First-principles data

Crystal & Symmetry & System & measured & Method & Remark & Result \\
\hline
trigonal Al9CuRh2 & P-3m1, No. 164 & - & - & r²SCAN & - & mass per unit volume 4.921 g/cc; avg. NN distance rNN 2.713 Å; unit-cell edge length a 5.441 Å; c 6.740 Å; average Rh-site bond length (12 nearest neighbors) 2.734 Å \\
TiW6Ga & Amm2 & - & - & HSE03+SOC & - & calculated band gap 0.00 eV \\
monoclinic Sb2TlO4F & C2/m, No. 12 & - & - & GGA-PBEsol & - & volume per atom 14.1 Å^3/atom \\
TiRuV2N4 & P3m1 & - & - & TPSS & - & volume per atom 10.7 Å^3/atom \\
ZrS3 & P21/m & +3% uniaxial strain along [010] & - & PET-OMat-S+D3(BJ) (machine-learned potential) & - & volume per atom 20.4 Å^3/atom \\
Ga2Al2S2TeSe3 & P1 & - & - & GGA-PBEsol & - & compression modulus 31 GPa \\
tetragonal AlK2H5 & P4/mmm, No. 123 & - & - & MS2 & - & calculated band gap 2.86 eV \\
tetragonal Ru3Ti2Zr & P4/mmm, No. 123 & - & - & AM05 & - & DOS near EF (about ±0.2 eV) 0.274 states/eV per atom \\
MgZnSn2O6 & R3 & - & - & LDA & - & electron effective mass m* 0.24 m_e \\
VF2Cl2 & P2/c & at 1.5 GPa & - & rVV10 & without LO-TO splitting & highest Γ-point phonon frequency 588 cm-1 \\
Y5In & P4/mmm & - & - & GGA-PBEsol & - & unit-cell edge length a 3.532 Å; c 14.11 Å; mass per unit volume 5.277 g/cc; avg. NN distance rNN 3.378 Å \\
cubic perovskite HgCsF3 & - & under biaxial strain of -1.2% in the (111) plane & unstrained HgCsF3 (Pm-3m): volume = 19.09 Å³/atom (diffraction) & GGA-PBEsol & - & volume per atom 19.0 Å^3/atom \\